Simulation summary

- aluminium antimonide, (001) biaxial strain, ε = -3.6%: PET-MAD-S 1.6 (machine-learned potential) mean atomic volume 28 Å3/atom [experimental value: unstrained AlSb (F-43m): volume 28.86 Å³/atom (diffraction)]
- Fe7Co (space group R-3m): hybrid DFT (HSE06) theoretical band gap 0.0 eV
- rutile iridium(IV) oxide, [100], [001] shear strain component = +1.12%: hybrid DFT (HSE06) (remark: without LO-TO splitting) top zone-centre optical mode 770 cm^-1 [experimental value: unstrained IrO2 (rutile, P42/mnm): highest zone-centre phonon 752 cm⁻¹ (A1g, highest of Raman-active modes only, Raman scattering)]
- SiGe (space group P4322), +1.2% uniaxial strain along [001]: PBEsol+SOC theoretical band gap 0.3 eV [experimental value: Si0.5Ge0.5 (alloy, amorphous): optical gap 1.43 eV (film, hydrogenated a-Si,Ge:H, about 50 at.% Ge, magnetron sputtered, Tauc plot)]